Computed values

formula, symmetry, functional, volume [Å³/atom], expt.
trigonal ordered GaTe0.5Se0.5, P-3m1, PBE+D3(BJ), 27.2, -
orthorhombic GeAsSe, Pnna, PET-OMAD-S+D3(BJ) (machine-learned potential), 23.2, volume 24.94 Å³/atom (diffraction)